Compound & Symmetry & System & Theory & Remark & Result & expt. \\
\hline
BaAg$_3$F$_6$ & Cmmm & - & DFT-r2SCAN & the magnetic order is undecided & largest atomic moment 0.47 μB; magnetisation 0.06 T; lead of parallel spins over the best other order 1 meV per magnetic atom & - \\
BaMg2Si2O7 & C2/c & - & DFT-r2SCAN & - & shear modulus 43 GPa; Young's modulus 106 GPa & - \\
Fe5Ni6Si & C2/m & - & DFT-r2SCAN & - & elongation of the equilibrium shape 1.005; flatness of the equilibrium shape 1.04; mean surface energy of the equilibrium shape 2.20 J/m²; formation energy of a 5 nm particle 0.030 eV per atom; sphericity of the equilibrium shape 0.93 & - \\
ZrMoN$_2$ & P6$_3$/mmc & - & DFT-r2SCAN & - & calculated band gap 0.0 eV & - \\
Y$_7$WMo$_8$F$_{48}$ & R$\bar{3}$ & - & r2SCAN+U & the magnetic order is undecided & net moment 0.3 μB/atom & - \\
La5PSe4 & I4/mmm & - & r2SCAN+rVV10 & - & density 6.18 g/cm³; energy above competing phases 15 meV/atom; cohesive energy 5.76 eV/atom; states at Fermi level 0.53 per eV per atom & - \\
Y3CoO6 & Cmc21 & - & r2SCAN+rVV10 & - & energy of formation -3.2 eV/atom & - \\
NaGaGeS$_4$ & P2$_1$/c & (100) face & r2SCAN+rVV10 & - & semilocal ionisation energy 6.90 eV; semilocal electron affinity 3.85 eV & - \\
rocksalt lanthanum monosulfide & Fm$\bar{3}$m & - & r2SCAN+rVV10 & - & density 5.62 g/cm³; energy above competing phases -146 meV/atom; cohesive energy 6.10 eV/atom; states at Fermi level 0.57 per eV per atom & density 5.61 g/cm³ (x-ray), cohesive energy 281.16 kcal/mol \\
HgGa$_4$As$_4$Se & R3m & - & r2SCAN+rVV10 & - & net moment 0.0 μB/atom & - \\
Sc$_2$O & P$\bar{3}$m1 & - & DFT-r2SCAN & - & surface energy of the lowest termination of the easiest face 1.11 J/m²; work function of the lowest termination of the easiest face 3.18 eV & - \\
cubic double perovskite Ba$_2$CaMoO$_6$ & - & - & r2SCAN+rVV10 & - & volume 15 Å³/atom & volume 14.71 Å³/atom (diffraction) \\
PrNi & Cmcm & (010) face & RPBE & - & adsorption energy of N by RPBE -0.64 eV & - \\
La$_2$MgO$_4$ & Cmce & Sr$_{La}$ & r2SCAN, against HSE06's band edges & - & defect's acceptor level, above the valence-band top 0.75 eV; defect's deepest level, from the nearer band edge 0.75 eV & - \\
BaBiO$_2$Cl & Cmcm & - & r2SCAN+rVV10 & - & shear modulus 23 GPa; Young's modulus 59 GPa & - \\
Ag$_2$BeSnTe$_4$ & I$\bar{4}$ & - & DFT-r2SCAN & - & shear modulus 18 GPa; Young's modulus 47 GPa & - \\
IrS2 & Pnma & - & G0W0@r2SCAN (with r2SCAN's spin-orbit coupling added) & - & calculated least direct gap by G0W0 with spin-orbit coupling 1.09 eV; calculated excess of the least direct gap over the band gap by G0W0 with spin-orbit coupling 0.10 eV & - \\
half-Heusler titanium nickel tin & F$\bar{4}$3m & - & the study of doping limits (r2SCAN+rVV10, against HSE06's band edges) & - & n-type doping limit below the conduction-band bottom -0.79 eV; p-type doping limit above the valence-band top -0.24 eV & - \\
ScRuIn & P$\bar{6}$2m & - & DFT-r2SCAN & - & bulk modulus 123 GPa & - \\
Co$_{10}$GeB$_3$ & Fm$\bar{3}$m & dilute-limit Ga incorporation & DFT-r2SCAN & - & heat of solution of Ga -0.35 eV; heat of solution of Ga at saturation 0.03 eV; change of volume by one atom of Ga 1.2 Å³ & - \\
Bi3AsTe6 & R3m & - & DFT-HSE06 & - & calculated least direct gap 0.85 eV; calculated band gap with spin-orbit coupling 0.14 eV; density 7.10 g/cm³; energy above competing phases 30 meV/atom & - \\
AgCd$_2$AlS$_4$ & I$\bar{4}$2m & - & DFT-r2SCAN & - & energy of formation -0.9 eV/atom & - \\
MgZrZn$_2$ & P4/mmm & - & r2SCAN+rVV10 & - & energy of formation -0.2 eV/atom & - \\
hexagonal gallium(III) sulfide & P6$_1$ & - & the study of doping limits (r2SCAN, against HSE06's band edges) & - & n-type doping limit below the conduction-band bottom 0.20 eV; p-type doping limit above the valence-band top 0.26 eV & - \\